Computed values

When Ho2O2Se (P-3m1) is calculated with r²SCAN, the formation energy from the elements is -3.46 eV/atom.

When L12 Pt₃Sn (Pm-3m, #221) is calculated with r²SCAN, the formation energy from the elements is -0.39 eV/atom. In the lab, it shows a formation enthalpy of -200.8 kJ/mol (298 K, direct calorimetry).